DFT results

orthorhombic IrSbTe [#29] by r2SCAN → density 10.94 g/cm³, energy above competing phases -93 meV/atom, cohesive energy 4.46 eV/atom; vs experiment: IrSbTe (pyrite type, P213): density 11.2 g/cm³ (298 K, ordered, X-ray density)
tetragonal FeLaNaO4 [#129] by r2SCAN+U → formation energy -2.33 eV/atom
tetragonal BiCl6Cs3 [#84] by r2SCAN+rVV10 → formation energy -1.98 eV/atom
rhombohedral As7Cd2La6Pt3 [#160], ISPIN = 1 by r2SCAN → volume 24.8 Å³/atom
orthorhombic BrClSn [#62] by HSEsol → formation energy -0.92 eV/atom
rhombohedral LaPaS4 [#166] by r2SCAN → formation energy -2.14 eV/atom
YFe2O4 [C2/m] by r2SCAN+U → largest atomic moment 3.87 μB, magnetisation 0.00 T, lead of parallel spins over the best other order -63 meV per magnetic atom
NaFe2O3 [P-1] by r2SCAN → density 4.89 g/cm³, energy above competing phases 74 meV/atom, cohesive energy 4.76 eV/atom, states at Fermi level 0.29 per eV per atom
rhombohedral In2Pd3ZnZr2 [#160] by r2SCAN → formation energy -0.64 eV/atom
monoclinic Br6Cs3La [#14] by r2SCAN+rVV10 → net magnetic moment 0.00 μB/atom
CoP2 [P21/c] by r2SCAN → formation energy -0.52 eV/atom
cubic perovskite CsF3Sr by HSE06 → calculated least direct gap 8.31 eV, density 4.19 g/cm³, energy above competing phases 6 meV/atom
BF3 [P3121] by r2SCAN+D4 → lattice energy 33.0 kJ/mol
tetragonal ordered Cs0.5Na0.5H [#129] by an optimally tuned hybrid with spin-orbit coupling → calculated band gap 5.26 eV
Cu3AsS4 [I-42m], compare: mixture by RPBE against the same mixture → energy in RPBE above the mixture of its competing phases 31 meV per atom
monoclinic AgCrF7Fe [#9] by r2SCAN+U → density 4.52 g/cm³, energy above competing phases 12 meV/atom
beta-tridymite O2Si by HSE06 → volume 16.9 Å³/atom; vs experiment: volume 15.23 Å³/atom (diffraction)
tetragonal Cl2CoO2Sr2 [#139] by r2SCAN+U → largest atomic moment 2.48 μB, magnetisation 0.00 T, lead of parallel spins over the best other order -100 meV per magnetic atom
trigonal BaMg5Sb4 [#164] by DD-r2SCANH with spin-orbit coupling → calculated band gap 0.96 eV
trigonal GeNaNpO6 [#149] by HSE06 with spin-orbit coupling → calculated band gap 2.61 eV
trigonal AgBr [#164] by HSE06 → calculated least direct gap 0.92 eV, density 5.80 g/cm³, energy above competing phases 62 meV/atom; vs experiment: AgBr (face centered cubic, Fm-3m): density 6.47 g/cm³; AgBr (phase not stated): smallest direct gap 4.44 eV (4.2 K, exciton peak plus binding energy, optical absorption)
trigonal F2La3O4Rb [#164] by r2SCAN+rVV10 → formation energy -3.67 eV/atom
NaLaTi2O6 [P4mm] by r2SCAN → volume 11.7 Å³/atom
rhombohedral BSnTi2 [#166] by r2SCAN → density 6.17 g/cm³, energy above competing phases 121 meV/atom, cohesive energy 5.27 eV/atom, states at Fermi level 0.46 per eV per atom